DFT-HSE06 run on HgAlI4 in #2 finished: calculated least direct gap = 2.92 eV, calculated band gap with spin-orbit coupling = 2.66 eV
DFT-HSE06 run on Cs2Te2 in #55 finished: calculated least direct gap = 1.92 eV, calculated band gap with spin-orbit coupling = 1.74 eV
DFT-HSE06 run on Na4SeO5 in P-1 finished: calculated least direct gap = 3.44 eV
DFT-HSE06 run on Ag2ZnSnSe3S in #8 finished: calculated least direct gap = 0.78 eV, calculated band gap with spin-orbit coupling = 0.75 eV
DFT-HSE06 run on orthorhombic Ba2SiO4 in #62 finished: calculated least direct gap = 6.42 eV, density = 5.43 g/cm³, energy above competing phases = -67 meV/atom [experiment: density = 5.4 g/cm³]
HSE06+D3 run on RbTaB2O6 in #31 finished: calculated least direct gap = 5.52 eV, calculated band gap with spin-orbit coupling = 5.19 eV, density = 4.67 g/cm³, energy above competing phases = 12 meV/atom
DFT-HSE06 run on Hg2NpO4 in #14 finished: calculated least direct gap = 2.97 eV
DFT-HSE06 run on La2Te4O11 in #15 finished: calculated least direct gap = 4.87 eV, calculated band gap with spin-orbit coupling = 4.67 eV
DFT-HSE06 run on orthorhombic Zr3N4 finished: calculated least direct gap = 2.02 eV, density = 6.38 g/cm³, energy above competing phases = -17 meV/atom [experiment: Zr3N4 (cubic (c-Zr3N4), I-43d): band gap = 1.6 eV; Zr3N4 (phase not stated): density = 5.9 g/cm³]
DFT-r2SCAN run on Sr2ZnMoO6 in #87 finished: calculated least direct gap = 2.78 eV
DFT-HSE06 run on Cu2HgSiSeS3 in #8 finished: calculated least direct gap = 1.39 eV, calculated band gap with spin-orbit coupling = 1.39 eV
DFT-HSE06 run on orthorhombic Ca3Mn2O7 in #36 finished: calculated least direct gap = 2.70 eV [experiment: band gap = 1.29 eV (polycrystal, 295 K, diffuse reflectance)]